DFT results

[DFT (PBEsol)] VLiF6 (space group C2/m, monoclinic), +2.4% uniaxial strain along [001]: theoretical energy band gap = 3.11 eV
[r2SCAN+rVV10] Au3Sc2Y (space group P4/mmm, tetragonal): ΔHf = -0.88 eV/atom
[DFT (PBEsol)] Pt3Ge2 (space group P-3m1, trigonal): average volume per atom = 16.8 A^3/atom; vs expt.: Pt3Ge2 (Pnma): volume = 15.83 Å³/atom (diffraction)
[PBEsol+DMFT] W4MoN5 (space group P-6m2): largest persistent d-electron local moment in the paramagnet = 0.122 μ_B, largest instantaneous d-electron local moment = 1.714 μ_B, mass enhancement m*/m = 1.036
[GFN1-xTB (tight binding)] Ga2AlP2As (space group Imm2), +1% biaxial strain in the (010) plane: average volume per atom = 22.6 A^3/atom
[DFT (r2SCAN)] AgNa2Au (space group I-4m2, tetragonal): theoretical energy band gap = 0.00 eV
[DFT (LDA)] SnRhV (space group F-43m, cubic): theoretical energy band gap = 0.35 eV
[DFT (PBEsol)] IrSrCsH6 (space group F-43m, cubic): theoretical smallest direct gap = 2.918 eV
[DFT (PBEsol)] ZnRbSb (space group P-6m2, hexagonal): electron effective mass m* = 0.05 m_e
[PET-OMAD-S (machine-learned potential)] AlGa2P2N (space group I-4m2, tetragonal): ΔHf = -0.35 eV/atom
[SCAN] MgCd6Te7 (space group R3m, rhombohedral): theoretical smallest direct gap = 1.086 eV
[WC] Sr3STe2 (space group I4/mmm, tetragonal): mh* (harmonic average over directions) = 0.356 m_e
[DFT (r2SCAN)] Ba2Sb (space group I4/mmm), -0.5% uniaxial strain along [110] (remark: doubtful): electronic DOS in a window of about ±0.2 eV centered on the Fermi energy = 0.463 states/eV per atom
[DFT (LDA)] Ag3Pt (space group Pm-3m, cubic) (remark: without LO-TO splitting): highest Γ-point phonon frequency = 196 cm⁻¹
[PET-OMAD-S (machine-learned potential)] InCuNiHf (space group F-43m, cubic) (remark: without LO-TO splitting): highest Γ-point phonon frequency = 182 cm⁻¹
[DFT (r2SCAN)] Tl2YLaS4 (space group P2/m, monoclinic), +1.6% biaxial strain in the (001) plane (remark: without LO-TO splitting): highest Γ-point phonon frequency = 261 cm⁻¹